Computed values

Within PBEsol, zinc replacing gallium (Zn$_{Ga}$) (site 4 of 4) in Ga$_4$AlP$_4$Sb (Cm, no. 8) (1 out of 12) is found to have a computed largest eigenvalue gap in the neighborhood of the Fermi level of 0.676 eV and a computed energy gap between occupied and unoccupied states of 0.000 eV.
Bismuth replacing sulfur (Bi$_{S}$) (site 1 of 3) in BeLa$_3$AlS$_7$ (P6$_3$, no. 173) (1 out of 28) was studied in PBEsol, where its computed largest eigenvalue gap in the neighborhood of the Fermi level equals 1.082 eV and its computed energy gap between occupied and unoccupied states equals 0.000 eV.
AlB$_3$N$_4$ (P-43m, no. 215) was studied in RS-DDH, where its computed largest eigenvalue gap in the neighborhood of the Fermi level equals 5.403 eV and its computed energy gap between occupied and unoccupied states equals 5.403 eV.
Within HSE06+D3(BJ), WMoSe$_3$Te (P-3m1, no. 164) is found to have a computed largest eigenvalue gap in the neighborhood of the Fermi level of 1.167 eV and a computed energy gap between occupied and unoccupied states of 1.167 eV.
Within optB88-vdW, a neutral sulfur monovacancy (V$_{S}$) (site 3 of 6) in Cd$_5$Zn$_2$S$_6$Se (R3m, no. 160) (42-atom simulation cell) is found to have a computed largest eigenvalue gap in the neighborhood of the Fermi level of 1.146 eV and a computed energy gap between occupied and unoccupied states of 1.146 eV.
Within HSE06, a neutral magnesium-on-selenium antisite (Mg$_{Se}$) (next to 1 Mg and 3 Zn) in Mg$_3$Zn$_3$S$_4$Se$_2$ (Cm, no. 8) (36-atom simulation cell) is found to have a computed largest eigenvalue gap in the neighborhood of the Fermi level of 1.704 eV and a computed energy gap between occupied and unoccupied states of 1.704 eV.
Within HSE06, a sheet of NiBi2F8 is found to have a computed largest eigenvalue gap in the neighborhood of the Fermi level of 5.234 eV, a computed energy gap between occupied and unoccupied states of 5.234 eV and a largest atomic spin magnetic moment of 1.797 Bohr magnetons.
Within r²SCAN0, Ca2NiTe4O10Cl2 (P-1) is found to have a computed largest eigenvalue gap in the neighborhood of the Fermi level of 5.681 eV, a computed energy gap between occupied and unoccupied states of 5.681 eV and a largest atomic spin magnetic moment of 1.762 Bohr magnetons.
Within HSE06+D3(BJ), bromine replacing sulfur (Br$_{S}$) (3-fold site) in stibnite Sb$_2$S$_3$ (1 out of 24) is found to have a computed largest eigenvalue gap in the neighborhood of the Fermi level of 1.422 eV and a computed energy gap between occupied and unoccupied states of 0.000 eV. As measured, undoped Sb2S3 (stibnite, orthorhombic, Pnma) has a band gap of 1.71 eV (powder, UV-vis reflectance).
Within HSE06, K3CaHP2O8 (C2/m) is found to have a computed largest eigenvalue gap in the neighborhood of the Fermi level of 6.796 eV and a computed energy gap between occupied and unoccupied states of 6.796 eV.
Selenium replacing vanadium (Se$_{V}$) in MgV$_2$O$_6$ (C2/m, no. 12) (1 out of 6) was studied in DD-r²SCANH (remark: doubtful), where its computed largest eigenvalue gap in the neighborhood of the Fermi level equals 2.603 eV.
Within HSE06, barium replacing sodium (Ba$_{Na}$) in Rb$_2$Na$_2$ThO$_4$ (C2/m, no. 12) (1 out of 6) is found to have a computed largest eigenvalue gap in the neighborhood of the Fermi level of 2.560 eV and a computed energy gap between occupied and unoccupied states of 0.000 eV.